DFT results

HSE gives C6H4CdN4S2 (P21/m) a calculated E_gap of 3.6 eV.
r²SCAN gives CeRuGeSi (P2₁/m) a calculated E_gap of 0.0 eV.
HSE predicts that KRhBr₄ (C2/c) has a calculated E_gap of 2.9 eV.
HSE predicts that Y4Te3Se4 (C2/m) has a calculated E_gap of 2.1 eV.
HSE gives K₂Pt(CO₃)₂ (C2/m) a calculated E_gap of 3.2 eV.
r²SCAN predicts that Sr₂PdSi₃ (P6/mmm) has a calculated E_gap of 0.0 eV.
r²SCAN gives Ti2Se3 (P-31c) a calculated E_gap of 0.0 eV.
r2SCAN+rVV10 gives CsSrPrBr₆ (P3̄1c) (remark: 4f levels left out) a calculated E_gap of 4.9 eV.
r²SCAN gives Ba₈SrAg₂ (C2/m) a calculated E_gap of 0.0 eV.
HSE gives Sr₂AlSiP (P2₁/m) a calculated E_gap of 0.7 eV.
HSE gives C₈H₁₂O₄ (P1̄) a calculated E_gap of 6.2 eV.
HSE gives LaPu₂N₄ (Cmc2₁) a calculated E_gap of 0.9 eV.
r²SCAN predicts that Gd(SeO₃)F (P1̄) has a calculated E_gap of 4.5 eV.
HSE gives MgMnSe₂ (P4̄m2) a calculated E_gap of 3.5 eV.
HSE predicts that Sr₂BiAlO₆ (I4/m) has a calculated E_gap of 2.3 eV.
r2SCAN+rVV10 gives C32H20CrF10O4P2 (P-1) a calculated E_gap of 3.1 eV.
HSE predicts that C₃₆H₃₀Br₂MnO₂P₂ (P1) has a calculated E_gap of 4.2 eV.
r²SCAN gives PbCd(SeO₄)₂ (R3̄) a calculated E_gap of 3.9 eV.
HSE gives LaZrF₇ (P2₁) a calculated E_gap of 8.6 eV.
HSE predicts that Fr2PBr5 (I4mm) has a calculated E_gap of 3.1 eV.
HSE gives Fr2GeS3 (C2/m) a calculated E_gap of 3.5 eV.
HSE predicts that La₅InSe₈ (I4̄) has a calculated E_gap of 1.3 eV.
HSE gives SrPaS₃ (Pnma) a calculated E_gap of 1.8 eV.
r²SCAN gives YZr₂Zn₆ (P6/mmm) a calculated E_gap of 0.0 eV.
HSE predicts that TlSbP₂S₆ (P2₁) has a calculated E_gap of 2.6 eV. In experiments on it, the band gap is 2.34 eV (powder, diffuse reflectance).
HSE gives Rb₂Ag₃Cl₅ (C2/m) a calculated E_gap of 3.3 eV.
HSE gives Lu6SeO12 (R-3) a calculated E_gap of 3.6 eV.
HSE predicts that Li₂Pb₃Cl₈ (C2/m) has a calculated E_gap of 4.3 eV.
HSE predicts that Cs₂TlAsF₆ (Fm3̄m) has a calculated E_gap of 3.5 eV.
HSE gives silver(II) hexafluoroantimonate (P1̄) a calculated E_gap of 3.0 eV.
HSE gives spinel Y₂ZnSe₄ a calculated E_gap of 1.1 eV.
HSE gives KRh(SO₄)₂ (C2/m) a calculated E_gap of 3.5 eV.